First-principles data

Cd4HgSeTe4 (space group I-4) by rev-vdW-DF2 -> theoretical lowest direct band-gap energy E_dir 0.177 eV
Ni-Au-Pb compound NiAuPb2 (space group P-3m1, trigonal), (10-10) plane strained biaxially by -3.6% by HSE06 hybrid DFT (remark: doubtful) -> E(ε) − E(0) 15.26 meV/atom
Fe-Ni compound FeNi4 (space group I4/m, tetragonal) by r2SCAN meta-GGA (remark: without LO-TO splitting) -> maximum zone-center phonon frequency (no LO-TO splitting) 266 cm⁻¹
Ti-Rh-Al compound TiRh2Al3 (space group Pm, monoclinic) by r2SCAN+SOC -> volume 14.6 Å³ per atom
Sc-Ru-Zn compound Sc3Ru2Zn (space group P4/mmm, tetragonal) by HISS -> volume 17.2 Å³ per atom
La2NiP2 (lanthanum nickel phosphide) (space group I4/mmm, tetragonal) by GGA-PBEsol -> volume 23.7 Å³ per atom
Ni-Au-Zn-Cu compound Ni6Au3Zn2Cu (space group C2/m, monoclinic) by GGA-PBEsol -> crystallographic density D_x 12.56 g/cm3, average distance from each atom to its closest neighbor 2.586 angstrom, a 8.923 angstrom, cell parameter along the b axis 5.280 angstrom, cell parameter along the c axis 6.386 angstrom, lattice angle β of the conventional cell 92.03 deg
CsAgAsCl6 (space group C2) by PET-OMAD-S (machine-learned potential) -> minimum optical phonon frequency ω_min at the Γ point (imaginary modes negative) 28.43 cm⁻¹
W3Te4 (tungsten telluride) (space group P63/m, hexagonal), +3% strain along [1-100], no Poisson relaxation by SOGGA -> density of states within about 0.4 eV of the Fermi energy 0.589 states/eV per atom, E(ε) − E(0) 7.160 meV/atom, uniaxial normal stress (compression negative) 3.145 GPa
LaNbS4 (space group I41/a) by PET-OMAD-S (machine-learned potential) -> volume 24.2 Å³ per atom
GeTeTi (space group P4/nmm, tetragonal), at the lattice parameters of HfGeTe by HSE06 hybrid DFT -> density of states within about 0.2 eV of the Fermi energy 0.206 states/eV per atom
Ni5SbTe2 (space group I4/mmm, tetragonal), under 4 GPa pressure by r2SCAN+rVV10 -> volume 15.9 Å³ per atom
La4Na2OS11Ta2 (space group P1, triclinic) by GGA-PBEsol -> ⟨ε_∞⟩ 8.244, orientationally averaged refractive index in the long-wavelength limit 2.871
LiO (lithium oxide) (space group P-62m, hexagonal) by PBEsol0 -> theoretical bandgap 4.80 eV [experimental value: LiO (P63/mmc): optical gap 3.0 eV (powder, 295 K, UV/Vis diffuse reflectance)]
Lu2ZnTiO6 (lutetium zinc titanium oxide) (space group R-3, rhombohedral), at the lattice parameters of La2ZnTiO6 by r2SCAN+D3(BJ)-ATM (remark: without LO-TO splitting) -> maximum zone-center phonon frequency (no LO-TO splitting) 670 cm⁻¹
CaCu3Si (space group I4mm), on the lattice of CaPt3Si by r2SCAN+SOC -> density of states within about 0.2 eV of the Fermi energy 0.473 states/eV per atom
2H-Se2W by GW (G0W0 from HSE06) -> theoretical bandgap 1.49 eV [experimental value: band gap 1.32 eV (layered bulk crystal, scanning tunnelling spectroscopy)]
Cs2CaCd2Se4 (cesium calcium cadmium selenide) (space group C2/m, monoclinic) by GGA-PBEsol -> enthalpy of formation -1.16 eV/atom
NaCuSe (sodium copper selenide) (space group P-6m2, hexagonal) by r2SCAN meta-GGA -> volume 20.4 Å³ per atom [experimental value: NaCuSe (P4/nmm): volume 19.11 Å³/atom (diffraction)]
D019 Co3W (space group P63/mmc, hexagonal), (10-10) plane strained biaxially by -1.5% by r2SCAN+rVV10 -> magnetic moment per atom 0.34 Bohr magnetons per atom
Cl6PtS2 (space group P-1, triclinic), under 8 GPa pressure by rVV10 -> minimum optical phonon frequency ω_min at the Γ point (imaginary modes negative) 72.10 cm⁻¹
HgZnCd2Te4 (space group Pmm2) by r2SCAN meta-GGA -> hole effective mass m_h* harmonically averaged over directions 0.166 m_e, maximum phonon frequency at Γ (simulation cell) 169.7 cm⁻¹, energy relative to the composition-weighted average of HgZn3Te4 and HgCd3Te4 in their Pmm2 forms 5.424 meV/atom
Ti-Nb-Pd compound Ti2NbPd (space group Fm-3m, cubic) by HSE06 hybrid DFT -> enthalpy of formation -0.24 eV/atom
CSi4Sn (space group Imm2, orthorhombic) by SCAN -> density of states within about 0.2 eV of the Fermi energy 0.118 states/eV per atom